Calculated properties

Measurements on LaAlO3 (Pm-3m) at ambient pressure find a volume of 11.11 Å³/atom (diffraction). lanthanum aluminate [I4/mcm, tetragonal] (at 16 GPa) was studied in MACE-MPA-0+D3(BJ) (machine-learned potential), where its volume equals 10.2 Å3/atom. Experiment gives ScB2 (P6/mmm) a volume of 10.08 Å³/atom (diffraction). Within GGA-PBEsol, AlB2-type scandium diboride is found to have a volume of 9.9 Å3/atom. As measured, BiTe (Fm-3m) has a volume of 33.85 Å³/atom (diffraction). bismuth monotelluride [Fm-3m, cubic] was studied in GGA-PBEsol, where its volume equals 32.7 Å3/atom. When Ti (P63/mmc) is measured, the volume is 17.66 Å³/atom (diffraction). Within EAM (force field), Ti [Fm-3m] is found to have a volume of 17.9 Å3/atom. Ba2PbSnO6 [Fm-3m] was studied in SevenNet-l3i5+D3(BJ) (machine-learned potential), where its volume equals 15.4 Å3/atom. GaN8Sc4Y3 [Pmmm, orthorhombic] (uniaxial [100] strain of -1%) was studied in PET-MAD-S 1.6 (machine-learned potential), where its volume equals 12.4 Å3/atom. ordered Ga0.625Al0.375Se [P3m1, trigonal] was studied in PET-OMAD-S+D3(BJ) (machine-learned potential), where its volume equals 23.0 Å3/atom. Ru2Cl5Br [Amm2] (+3% biaxial strain in the (001) plane) was studied in PBE+D3(BJ), where its volume equals 24.1 Å3/atom. ordered Mg0.5Zn0.5O [Pm, monoclinic] was studied in rigid-ion Morse (force field), where its volume equals 11.9 Å3/atom. C6Si5Sn [P3m1, trigonal] was studied in r²SCAN, where its volume equals 11.2 Å3/atom. Within GGA-PBE, Fe3Mn [C2/m, monoclinic] (ε_biax = +2% in the (001) plane) (remark: doubtful) is found to have a volume of 11.4 Å3/atom. AsBrRu [P-6m2, hexagonal] was studied in rev-vdW-DF2, where its volume equals 20.5 Å3/atom. Experimentally, NbN (Fm-3m) has a volume of 10.50 Å³/atom (diffraction). niobium nitride [Fm-3m, cubic] was studied in GGA-PBE, where its volume equals 10.8 Å3/atom. As measured, unstrained Ga3Ni5 (Cmmm) has a volume of 11.92 Å³/atom (diffraction). Within GGA-PBEsol, delta-Ga3Ni5 (uniaxial [001] strain of -1%) is found to have a volume of 11.4 Å3/atom. Within GGA-PBE, Mo4ZrN5 [Immm] is found to have a volume of 10.6 Å3/atom. Within GGA-PBE, Fe2InSc2 [P4/mbm, tetragonal] is found to have a volume of 18.0 Å3/atom. When AuIn2 (Fm-3m) is measured, the volume is 22.91 Å³/atom (diffraction). Within PET-OMAD-S (machine-learned potential), AuIn2 [P-3m1, trigonal] is found to have a volume of 22.5 Å3/atom. Within GGA-PBE, AuGaTe2 [P4/nmm, tetragonal] (ε_biax = +3% in the (001) plane) is found to have a volume of 26.0 Å3/atom. C2Se2Zn [Pc, monoclinic] (at 2 GPa) was studied in GGA-PBEsol, where its volume equals 14.6 Å3/atom. ordered Sn0.125Si0.375Ge0.5 [P-43m, cubic] (ε_biax = -1% in the (001) plane) was studied in GFN1-xTB (tight binding), where its volume equals 23.8 Å3/atom. Within LDA, O6SnSr2Zr [C2/m, monoclinic] is found to have a volume of 13.3 Å3/atom. Within PET-OMat-S+D3(BJ) (machine-learned potential), ordered SrZr0.5Ti0.5O3 [Fm-3m, cubic] is found to have a volume of 13.1 Å3/atom. Within r²SCAN, Ge2S5Sb2 [Cm, monoclinic] is found to have a volume of 24.8 Å3/atom. Within r²SCAN, ordered NbAs0.25P0.75 [Pmm2, orthorhombic] is found to have a volume of 16.3 Å3/atom.